In the lab, C16H6F4N2O2 (P21/c) shows a volume of 10.29 Å³/atom (100 K, diffraction).
Q: What does optPBE-vdW give for monoclinic C<sub>16</sub>H<sub>6</sub>F<sub>4</sub>N<sub>2</sub>O<sub>2</sub> (space group P2<sub>1</sub>/c, monoclinic)?
A: The V/N is 10.3 Å³/atom.

Experimentally, BiO2 (C2/c) has a volume of 13.98 Å³/atom (diffraction).
Task: estimate the PET-OMat-S (machine-learned potential) result for monoclinic bismuth oxide (BiO<sub>2</sub>) (space group C2/c, monoclinic).
Answer: V/N 14.9 Å³/atom